First-principles data

formula  symmetry  case  functional  remark  result  measured
orthorhombic Y5Ga2Sn  Fmmm  neutral yttrium monovacancy (14-fold site), simulation box of 32 atoms  r2SCAN+D3(BJ)+SOC  -  electronic DOS in a window of about ±0.4 eV centered on the Fermi energy 0.797 states/eV per atom  -
tetragonal Cu2ZnGeTe4  I-4  gallium incorporated on the copper sublattice (site 1 of 2), 1/10 substitution  PBEsol  -  substitutional energy 0.40 eV  -
rhombohedral manganese(II) nitride (Mn3N2)  R-3c  (0001) face, slab thickness = 9.1 Å  PBEsol  -  electronic DOS in a window of about ±0.2 eV centered on the Fermi energy 0.828 states/eV per atom; spin polarization near the Fermi level -24.45 %; largest atomic spin magnetic moment 1.534 μ_B  -
KCrO2  C2/m  Pt substituting for Cr, 1 in 8  TASK  doubtful: the run may have ended in a false, metastable or unconverged electronic or spin state  total magnetic moment per cell 2.002 μ_B  -
cubic Rb3TeF  Pm-3m  -  PBEsol  -  bulk elastic modulus 20 GPa  -
hexagonal Hf3Pd2In3  P-62m  -  SevenNet-0 (machine-learned potential)  -  heat of formation -0.51 eV/atom  -
monoclinic La6CO5  C2/m  neutral oxygen monovacancy (site 1 of 3), pure-element reservoirs, 36-atom supercell  r²SCAN  -  defect formation energy 6.79 eV  -
KTaO3  Pm-3m  -  PBEsol  -  absorption edge at α = 10 μm⁻¹ 2.926 eV; index of refraction at 589 nm 2.580; extinction coefficient k at 589 nm 0.000; index of refraction at 193 nm 0.806  refractive index = 2.2256 (single crystal, at 633 nm, refractive index at 1539 nm)